First-principles data

hydroxylated anatase TiO<sub>2</sub>(001) with 4.7 singly coordinated OH per nm², after adsorbing 1.6 HF per nm², periodic surface cell, 1.28 nm² in area | r²SCAN+rVV10 (remark: a rebuilt layer, which a real surface needn't reach) | ⟨q<sub>Bader</sub>⟩ before modification, surface Ti sites taking up 1 added F 2.32 e | post-modification mean Bader charge of surface Ti bound to 1 added F 2.37 e | ⟨d(Ti–O)⟩ of the intact back bonds before modification for surface Ti bonded to 1 of the added F atoms 1.882 Å | mean d(Ti–O) of intact back bonds, post-modification, surface Ti with 1 added F 1.937 Å
Zr-doped anatase TiO<sub>2</sub> (4 Zr replacing Ti per 8 f.u.), stress-free P21 structure, one SQS configuration, indexed on the ideal anatase cell with a ≤ b, 0 K single-domain value at constant strain | DFT (LDA) (remark: the same calculation in r2SCAN+rVV10 missed its lab check; functionals disagree on how polar it is) | minimum principal static relative permittivity 17.7 | principal static dielectric constant ε<sub>2</sub> (ε<sub>1</sub> ≤ ε<sub>2</sub> ≤ ε<sub>3</sub>) 89.6 | static relative permittivity ε<sub>r</sub> (maximum principal value) 96.8
OH-terminated α-cristobalite SiO<sub>2</sub>(101) (4.9 single silanols/nm²), etch step (*O)3SiF + FNO(g) → (*O)2SiF2 + *ONO (FNO breaking the Si-O back bond), periodic surface cell, 1.63 nm² in area | HSE06-D3(BJ)//r²SCAN+rVV10 (remark: not checked against measurements) | ΔE<sub>ads</sub> before reaction (negative if bound) -0.41 eV | energy of the product relative to the separated reactants 0.39 eV
amorphous HfO<sub>2</sub> with 6.7 OH/nm², reaction O-H* + SiMe3(OMe) → O-SiMe3* + MeOH (SiMe3(OMe) = methoxytrimethylsilane), 1.19 nm² of surface per supercell | r²SCAN+rVV10 (remark: one patch of a glass that a learned potential made) | bond distance of the new Si-O bond in the final state 1.64 Å
cation-deficient rocksalt Al<sub>0.75</sub>Sc<sub>0.25</sub>N with 6.25% Si and 2.08% compensating vacancies on the cation sublattice, cell and ions relaxed to zero stress, single Al<sub>32</sub>Sc<sub>12</sub>Si<sub>3</sub>N<sub>48</sub> SQS cell | r²SCAN+rVV10 | average AIM (Bader) charge of Al 2.53 e | average AIM (Bader) charge of Sc 1.89 e | average AIM (Bader) charge of Si 3.09 e | average AIM (Bader) charge of N -2.35 e
bare silicon (001) wafer surface, 2×1 reconstructed, reaction GeH2(g) → GeH2* (addition to dangling bonds; the Ge atom bridges the two sites) at neighbouring atoms of two dimers in one row (bare Si and bare Si), slab model with a 2.36 nm² lateral cell | HSE06-D3(BJ)//r²SCAN+rVV10 (remark: not checked against measurements; a state with two lone dangling bonds may have a lower, spin-polarized form) | E(product) − E(separated reactants) -3.03 eV
underdense amorphous InGaZnO<sub>4</sub> of density 4.75 g/cm³, O atom (bonded to 1 In and 2 Ga; 3.88 Å from the defect) at an O vacancy holding one H (charge +1; as H on metal; the missing O was bonded to 2 In and 1 Zn; nearest metals In at 1.7 Å, In at 2.4 Å, Ga at 3.1 Å, Zn at 3.3 Å and In at 3.6 Å) | DFT-r2SCAN (remark: not checked against measurements; a learned potential made the glass; without the cell's charged background, about 0.2 eV higher per unit of positive charge; with the core hole its sign may differ) | ΔE<sub>B</sub>(O 1s, initial state) with respect to the pristine-film O average 0.08 eV | initial-state O 1s core-level binding energy shift relative to the same atom in the defect-free structure -0.01 eV
ZrO<sub>2</sub> in the tetragonal P42/nmc structure with Sr replacing 6.25% of the cations, charge-balanced by vacancies on 3.12% of the O sites, on a (001) polar-phase template at 0% epitaxial strain, in its own energetically favored orientation, one Zr<sub>30</sub>Sr<sub>2</sub>O<sub>62</sub> quasirandom configuration | DFT-PBEsol (remark: not checked against measurements; the tetragonal cell is distorted, and is tetragonal only on average) | mean high-frequency relative permittivity 5.36
AsH(SH)⁻ formation by electron attachment to gas-phase AsH<sub>2</sub>(SH) with loss of a neutral hydrogen atom | r²SCAN-D4//ωB97X-D3(BJ) (remark: not checked against measurements) | thermochemical threshold E<sub>th</sub>(0 K) 1.50 eV
HF on the Si-terminated tetragonal MoSi<sub>2</sub>(112) surface at an initial F coverage of 14.5 atoms/nm², slab area 1.24 × 10⁻¹⁴ cm² per cell | r²SCAN+rVV10//rev-vdW-DF2 (remark: the same calculation in rev-vdW-DF2 missed its lab check on clean surfaces; the surface itself rearranges; an adsorbed state may be short-lived; the layer has a lower arrangement that the search missed; may include a further rebuilding of the surface) | surface binding energy of the adsorbate, E<sub>b</sub> (negative if bound) -0.36 eV | ΔE<sub>ads</sub> relative to the clean surface (positive = weaker adsorption) -0.06 eV
single-atom H adsorbate on the mixed Ni+Si termination of NiSi(111) | r²SCAN+rVV10//rev-vdW-DF2 (remark: the same calculation in rev-vdW-DF2 missed its lab check) | energy of formation from H<sub>2</sub>(g) -0.74 eV
I loss from SiIN(C(CH<sub>3</sub>)(NCH(CH<sub>3</sub>)<sub>2</sub>))(CH(CH<sub>3</sub>)<sub>2</sub>)* to give SiN(C(CH<sub>3</sub>)(NCH(CH<sub>3</sub>)<sub>2</sub>))(CH(CH<sub>3</sub>)<sub>2</sub>)* and I* on Ni-terminated δ-Ni<sub>2</sub>Si(100) (cell with b < a < c) | r²SCAN+rVV10//rev-vdW-DF2 (remark: the same calculation in rev-vdW-DF2 missed its lab check; the barrier may be too low, as DFT didn't follow the whole path) | activation energy from the adsorbed reactant 0.02 eV
amorphous ZrO2 between TiN(001) electrodes, O atom (bonded to 2 Zr at 1.94 to 2.02 Å with an angle of 110°; 3.8 Å into the amorphous ZrO2 from the electrode's outer plane) in a stack | r²SCAN ΔSCF (remark: atoms' shifts narrowly missed their lab check; one small model of the interface; the stack has a lower, rebuilt form; the shift's zero is unsure by a few tenths of an eV) | O 1s core-level shift with respect to the mean binding energy in a-ZrO<sub>2</sub> 3–5.5 Å from the metal -0.97 eV
HF + GeH(OH)(SiH<sub>3</sub>)<sub>2</sub> reaction yielding GeHF(OH)(SiH<sub>3</sub>) + SiH<sub>4</sub> in water, un-ionized molecules at 1 M in pure water, without explicit solvation | DLPNO-CCSD(T)/CBS//B3LYP-D4 plus ωB97M-V/SMD solvation (remark: checked against only a few measurements; the continuum hydrates HF too weakly) | G(products) − G(reactants) at 25 °C -56.2 kJ mol⁻¹
β-Si3N4 (space group P63/m), B on Si's site next to Si on N's site, charge +2, on the N site with 3 Si at 1.73 Å, atom: Si with 2 N at 1.88 to 2.02 Å, 2 Si at 2.22 to 2.32 Å and 1 B at 2.35 Å, part of the defect | PBEsol ΔSCF on r²SCAN geometries (remark: such values missed their lab check; the frozen core may make Si's shifts 10 to 20% too large) | Si 2p XPS chemical shift relative to the defect-free host 0.26 eV
polar orthorhombic (Pca21) Hf0.5Zr0.5O2 with Ce on 6.25% of the cation sites, (111) film at 0% biaxial strain, one quasi-random Hf15Zr15Ce2O64 cell, lowest unconstrained path found for polarization reversal in 32 formula units | r²SCAN+rVV10 (remark: not checked against measurements) | activation barrier for ferroelectric switching 48.1 meV per formula unit
YAl3N4 (space group Cm), Ni on Al's site, an ordered alloy, on the 2a site with 4 N neighbours at a mean 1.96 Å | r²SCAN with HSE06 band edges (remark: less sure for a partly filled d or f shell; the host's gap may be too narrow; this method missed its lab check) | trap level E<sub>t</sub> − E<sub>v</sub> (0/3+) 0.74 eV | trap depth E<sub>c</sub> − E<sub>t</sub> (0/3+) 2.97 eV | trap level E<sub>t</sub> − E<sub>v</sub> (−/0) 1.52 eV | trap depth E<sub>c</sub> − E<sub>t</sub> (−/0) 2.19 eV | trap level E<sub>t</sub> − E<sub>v</sub> (2−/−) 2.79 eV | trap depth E<sub>c</sub> − E<sub>t</sub> (2−/−) 0.92 eV
gaseous Ir(C2H5)(acac)I(CO)2, acac: acetylacetonate | ωB97X-D3(BJ) | electric dipole moment 5.03 D
interstitial Mo in amorphous Cu<sub>50</sub>Ta<sub>50</sub>, initially placed in the largest voids and relaxed, averaged over sites | DFT-r2SCAN (remark: this method missed its lab check; a learned potential made the glass; single hops understate the barrier to diffusion) | lowest single-hop migration barrier 0.97 eV
the reaction SiClF* → SiCl* + F* on Si-terminated C54-TiSi2(111) precovered with 17.6 Si per nm², 1.36 nm² cell | rev-vdW-DF2 (remark: not checked against measurements; the surface itself rearranges; the layer rearranges into a lower form than its reference; an adsorbed state may be short-lived; the layer has a lower arrangement that the search missed; the search may have missed a lower arrangement of the layer) | reaction energy E<sub>rxn</sub>, non-interacting separate adsorbates 0.21 eV
Mo2C (space group Pbcn), axes a < c < b | DFT-r2SCAN | a 4.725 Å | unit-cell edge length b 6.052 Å | unit-cell edge length c 5.209 Å [measured: a = 4.733, b = 6.029, c = 5.205 Å (orthorhombic beta phase, 300 K, Pbcn setting, powder XRD, on the paper's own axes)]
the reaction SiH* → H* + Si* on Ru(10-15) | RPBE//rev-vdW-DF2 | activation energy from the adsorbed reactant 0.02 eV
a stack of α-In2Se3 (fourfold side down), α-In2Se3 (fourfold side down) and α-In2Se3 (fourfold side up) (bottom to top) in AbBcA BcCaB CbAaC stacking, sites lettered from the bottom, anions in capitals | r²SCAN+rVV10 (remark: not checked against measurements; rough, as the gap is nearly or fully closed) | VBM with respect to the top-side vacuum level (at 0.30 of the way from Γ to M) -5.267 eV | share of the VBM partial charge density in layer 1 from the bottom 0.00 % | share of the VBM partial charge density in layer 2 from the bottom 67 % | share of the VBM partial charge density in layer 3 from the bottom 33 % | Γ-point CB edge position vs. top vacuum level -5.202 eV | share of the CBM partial charge density in layer 1 from the bottom 90 %
Al at the Σ13 symmetric tilt grain boundary of fcc Cu with boundary plane (510) and tilt axis [001], area per solute atom of 0.98 nm² | RPBE (remark: the same calculation in r2SCAN missed its lab check) | lowest segregation energy, referenced to a substitutional site in bulk Cu (negative values favour segregation) -0.08 eV
reaction CHCHCHCHCC* + O* → CHCCHCHCC* + OH* on the Mo(110) surface | rev-vdW-DF2 (remark: not checked against measurements) | reaction energy E<sub>rxn</sub>, non-interacting separate adsorbates 0.23 eV
hydrolytic Si–N scission by liquid H2O in a SiF<sub>3</sub>-NH<sub>2</sub> cluster representing silicon nitride, extra explicit H2O: 3, medium: pure water, mechanism: associative | ωB97M-V/SMD//B3LYP-D4 (remark: this method missed its lab check; in ωB97M-V/SMD it lies below a neighboring minimum, so is no barrier from that side) | Gibbs free energy of the second transition state (H transfer) relative to the separated reactants at 25 °C 15.6 kJ mol⁻¹ | G<sub>rel</sub> of the 3rd TS (2 H transfers, T = 25 °C, separated reactants as reference) 13.1 kJ mol⁻¹
Au (space group Fm-3m), free-standing 0.71 nm thick (111) film, 3 atomic layers, 300 K, current along [10-1] | DFT-r2SCAN (remark: not checked against measurements) | ballistic Landauer conductance per width 8.92 G₀/nm | Sharvin conductance per unit cross section G<sub>Sh</sub>/A 0.967 ×10¹⁵ S/m² | specific ballistic conductance (G/A) divided by its bulk value 1.07 | conductivity normalised by its bulk value at the same constant τ 1.06
OH-terminated m-ZrO<sub>2</sub>(-111) (4.5 bridging OH nm⁻²), surface O atom (bonded to 3 Zr, and to Si of the adsorbate; 0.7 Å below the adsorbate-free surface's top heavy atom) beside reacted SiH2Cl2 (split into SiH2 (on O) and 2 × Cl (on Zr)), θ = 0.75 nm⁻² | r²SCAN on r²SCAN+rVV10 geometries (remark: other products may be lower) | ground-state QTAIM charge of O -1.52 e | final-state Bader charge of O, including the core-hole charge -0.91 e
Cu<sub>4</sub>Al intermetallic (space group P2<sub>1</sub>3, #198), structure optimized with r2SCAN | PBEsol + Boltzmann transport with a constant mean free path (remark: not checked against measurements) | three-axis average of the transverse orbital MR at a field-mean free path product of 100 T nm 2.5 % | three-axis average of the transverse orbital MR at a field-mean free path product of 1000 T nm 53 % | longitudinal Lorentz-force magnetoresistance Δρ/ρ<sub>0</sub> (three-axis mean, B × mean free path = 100 T nm) 1.1 % | longitudinal Lorentz-force magnetoresistance Δρ/ρ<sub>0</sub> (three-axis mean, B × mean free path = 1000 T nm) 18 %
formation of In(OH)<sub>2</sub>(NH<sub>2</sub>)(H<sub>2</sub>O) and In(OH)<sub>3</sub>(H<sub>2</sub>O) from NH<sub>3</sub> and In(OH)<sub>2</sub>(OIn(OH)<sub>2</sub>(H<sub>2</sub>O))(H<sub>2</sub>O) in aqueous solution, un-ionized molecules at 1 M in pure water, without explicit solvation | DLPNO-CCSD(T)/CBS//B3LYP-D4 plus ωB97M-V/SMD solvation (remark: checked against only a few measurements) | G(products) − G(reactants) at 25 °C -5.3 kJ mol⁻¹
Al<sub>5</sub>Mo intermetallic (space group R-3c, #167), Mo-rich by 0.2 at.% | PBEsol + transition-state theory with r²SCAN vibrations (remark: the same calculation in r2SCAN missed its lab check on diffusion in compounds; a lower path may exist) | local Arrhenius slope −k<sub>B</sub> ∂ln D/∂(1/T) at 300 °C for net-transport, non-tracer D of whole formula units within the basal plane 2.11 eV | base-10 logarithm of the in-plane (basal) formula-unit diffusion coefficient for net, non-tracer transport, in cm²/s, at 100 °C -31.6 | base-10 logarithm of the in-plane (basal) formula-unit diffusion coefficient for net, non-tracer transport, in cm²/s, at 300 °C -21.7 | base-10 logarithm of the in-plane (basal) formula-unit diffusion coefficient for net, non-tracer transport, in cm²/s, at 400 °C -18.9
an isolated pair of neutral Zr and La atoms, lowest electronic state found, head-on collision, by centre-of-mass energy | scalar-relativistic LDA (remark: not checked against measurements) | distance of closest approach at 1000 eV 0.705 Å | distance of closest approach at 3000 eV 0.506 Å